compound  space group  case  method  remark  result  experiment
FeTeCl7  P1  at 8 GPa  rev-vdW-DF2  -  volume per atom 21 Å³/atom  FeTeCl7 (P1) at ambient pressure: volume 29.35 Å³/atom (diffraction)
BaCdTiSe4  P21/m  on the lattice of BaSrTiSe4  HSE06  doubtful: a control may not isolate what it is meant to, or may not be quite as described  theoretical band gap Eg 2.2 eV  -
CsKAs3  Fmmm  -  PET-MAD-S 1.6 (machine-learned potential)  -  volume per atom 36 Å³/atom  -
Cd4SSeTe2  Fmm2  -  PET-OMat-S (machine-learned potential)  -  volume per atom 32 Å³/atom  -
C3Si  No. 51  under biaxial strain of +3% in the (001) plane  PBEsol  -  strain energy 25.74 meV per atom; mean biaxial stress (tension positive) 16.55 GPa  -
Ru5Ni3  No. 65  -  LDA  -  DOS within ~0.2 eV of EF 1.300 states/eV per atom  -
Y2CoPt  P4/mmm  -  HSE06  -  bulk elastic modulus 89 GPa  -
SnGeO4  No. 65  -  mBJ  -  CBM effective mass 0.29 m₀  -
YNi2Ga  No. 194  under biaxial strain of -4.5% in the (0001) plane  r2SCAN  -  out-of-plane strain normal to (0001) 4.670 %  -
BaCaCo2Si2  P4mm  -  PBEsol  -  theoretical band gap Eg 0.0 eV  -
Sr2Ca2PBiO  No. 107  -  r2SCAN  -  theoretical band gap Eg 1.3 eV  -
FeNi9Zn2  No. 123  under biaxial strain of -3% in the (001) plane  GAM  -  theoretical band gap Eg 0.0 eV  -
HgIn2PbI3Cl  No. 1  Cm ordering, 42% unlike pairs  MACE-MPA-0 (machine-learned potential)  -  volume per atom 39 Å³/atom  -
Ga4NP2As  No. 156  -  optPBE-vdW  -  E_form -0.2 eV per atom  -
brownmillerite Sr2In2O5  No. 46  under biaxial strain of +1.6% in the (100) plane  PBEsol  -  strain energy 3.706 meV per atom; mean biaxial stress (tension positive) 2.526 GPa  -
Tl2RuCl2Br4  No. 12  under biaxial strain of -0.75% in the (010) plane  PBEsol+DMFT  -  max. long-lived d moment (PM state) 1.705 μ_B; maximum instantaneous local moment of a d shell 2.109 μ_B  -
Hf5Pd  No. 65  -  r2SCAN+rVV10  -  theoretical band gap Eg 0.0 eV  -
Y2Zn2Co  No. 71  under an applied pressure of 15 GPa  SevenNet-l3i5 (machine-learned potential)  doubtful: it relaxed to a cell whose proportions differ from the given one's by over 8%  volume per atom 17 Å³/atom  -
CaMnO2  No. 123  parallel spin configuration  HSE06  -  net magnetization 0.9 μB per atom  -
CsCdCoH6  No. 149  under an applied pressure of 9 GPa  HSE06  -  theoretical band gap Eg 3.3 eV  -
Ti3S3Se2Te  No. 156  -  r2SCAN+D3(BJ)  -  E_form -1.4 eV per atom  -
C7H3IN4  No. 4  under an applied pressure of 1.5 GPa  rVV10  doubtful  mh* (harmonic average over directions) 1.220 m₀  -
K2CaI4  No. 139  -  TPSS  -  volume per atom 49 Å³/atom  -
S  C2/c  at 6 GPa  TPSS  -  theoretical lowest direct bandgap 1.535 eV  -